Computed values

CaLiScIn (F-43m) by LDA (VWN) => near-Fermi-level density of states (DOS, window half-width ≈ 0.2 eV) 0.753 states/eV per atom, Fermi velocity averaged over the Fermi surface 2.908 10⁵ m/s
alpha-tin (Fd-3m, cubic), biaxially strained by +1.5% in the (001) plane by r2SCAN meta-GGA => near-Fermi-level density of states (DOS, window half-width ≈ 0.2 eV) 0.038 states/eV per atom, strain energy Es 3.308 meV per atom, avg. in-plane stress (+ = tension) 0.972 GPa
V2TaSn (Cmcm) by BLYP => near-Fermi-level density of states (DOS, window half-width ≈ 0.2 eV) 0.878 states/eV per atom
La2ScZrP4 (P2/m, monoclinic) by r2SCAN meta-GGA => near-Fermi-level density of states (DOS, window half-width ≈ 0.2 eV) 0.238 states/eV per atom
antiperovskite tetracobalt nitride, biaxially strained by +3% in the (111) plane by TASK => near-Fermi-level density of states (DOS, window half-width ≈ 0.2 eV) 0.904 states/eV per atom, spin polarization P close to the Fermi level -89.56 %, maximum local spin moment 2.084 μ_B; vs observed: Co4N (Pm-3m): ordered moment 1.75 μB (film, for Co, 17 K, polarised neutron reflectivity at 0.5 T)
In3GaP3Bi (Pmm2, orthorhombic) by MS0 => near-Fermi-level density of states (DOS, window half-width ≈ 0.2 eV) 0.029 states/eV per atom
B2 RhY (Pm-3m, cubic) by DFT-LDA (remark: doubtful) => near-Fermi-level density of states (DOS, window half-width ≈ 0.2 eV) 0.351 states/eV per atom, Fermi velocity averaged over the Fermi surface 3.752 10⁵ m/s
SrCdIn2Ge (I4mm) by DFT-LDA => near-Fermi-level density of states (DOS, window half-width ≈ 0.2 eV) 0.301 states/eV per atom
YRhAuCu (Pmmm, orthorhombic) by r2SCAN+SOC => near-Fermi-level density of states (DOS, window half-width ≈ 0.2 eV) 0.119 states/eV per atom
L11 PtCu, P = 6 GPa by DFT (PBEsol) => near-Fermi-level density of states (DOS, window half-width ≈ 0.2 eV) 0.418 states/eV per atom, Fermi velocity averaged over the Fermi surface 7.489 10⁵ m/s
MoRu7 (P-6m2, hexagonal) by BEEF-vdW => near-Fermi-level density of states (DOS, window half-width ≈ 0.2 eV) 0.950 states/eV per atom
Zr3TiP2S4 (Pm, monoclinic) by optB88-vdW => near-Fermi-level density of states (DOS, window half-width ≈ 0.2 eV) 0.461 states/eV per atom
CrFeCoGe (F-43m) by OFR2 (remark: doubtful) => near-Fermi-level density of states (DOS, window half-width ≈ 0.2 eV) 0.720 states/eV per atom, Fermi velocity averaged over the Fermi surface 1.795 10⁵ m/s, spin polarization P close to the Fermi level 41.27 %, maximum local spin moment 2.688 μ_B
Mg2Cu3S4Te (R3m, rhombohedral), +3% axial strain in the [0001] direction by HSE06 hybrid DFT => near-Fermi-level density of states (DOS, window half-width ≈ 0.2 eV) 0.487 states/eV per atom, strain energy Es 4.045 meV per atom, σ (uniaxial, tension positive) 2.175 GPa
Ti2P2TeSe (Imm2, orthorhombic) by DFT-LDA => near-Fermi-level density of states (DOS, window half-width ≈ 0.2 eV) 0.091 states/eV per atom
YPd (Cmcm, orthorhombic), +2.4% axial strain in the [010] direction by TPSS => near-Fermi-level density of states (DOS, window half-width ≈ 0.2 eV) 0.715 states/eV per atom, Fermi velocity averaged over the Fermi surface 4.598 10⁵ m/s
MgTa2C (R-3m, rhombohedral) by PBEsol+SOC => near-Fermi-level density of states (DOS, window half-width ≈ 0.2 eV) 0.415 states/eV per atom, Fermi velocity averaged over the Fermi surface 2.582 10⁵ m/s
EuGe2-type barium disilicide, biaxially strained by +1.5% in the (10-10) plane by SOGGA => near-Fermi-level density of states (DOS, window half-width ≈ 0.2 eV) 0.389 states/eV per atom, Fermi velocity averaged over the Fermi surface 5.914 10⁵ m/s, strain energy Es 3.845 meV per atom, avg. in-plane stress (+ = tension) 1.530 GPa
Sc2HfIn3 (P4/mmm, tetragonal) by DFT (PBEsol) => near-Fermi-level density of states (DOS, window half-width ≈ 0.2 eV) 0.952 states/eV per atom, Hill-averaged shear modulus GH 47.27 GPa, aggregate Young's modulus Y (VRH) 119.5 GPa, elastic stiffness coefficient c11 131.9 GPa, elastic stiffness coefficient c12 47.36 GPa, elastic stiffness coefficient c13 69.65 GPa
Zr4AuAg (P4/mmm, tetragonal) by HSE06 hybrid DFT => near-Fermi-level density of states (DOS, window half-width ≈ 0.2 eV) 0.363 states/eV per atom
Hg5S4Se (I4/mmm, tetragonal) by DFT-LDA => near-Fermi-level density of states (DOS, window half-width ≈ 0.2 eV) 0.454 states/eV per atom
Hf2Mn3Ir (R-3m) by optPBE-vdW (remark: not the ground state) => near-Fermi-level density of states (DOS, window half-width ≈ 0.2 eV) 0.999 states/eV per atom, spin polarization P close to the Fermi level 14.54 %, maximum local spin moment 1.644 μ_B
NiAs-type niobium monosulfide by r2SCAN meta-GGA => near-Fermi-level density of states (DOS, window half-width ≈ 0.2 eV) 0.650 states/eV per atom, Fermi velocity averaged over the Fermi surface 5.362 10⁵ m/s
TiTaWAl (P4mm, tetragonal) by r2SCAN meta-GGA => near-Fermi-level density of states (DOS, window half-width ≈ 0.2 eV) 0.536 states/eV per atom, Fermi velocity averaged over the Fermi surface 2.994 10⁵ m/s, unscreened plasma energy averaged over polarisation directions 3.034 eV, Drude ħω_p (ab-plane component) 3.141 eV, c-axis unscreened plasma energy 2.808 eV, orientationally averaged ρλ figure of merit 18.51 10⁻¹⁶ Ω m²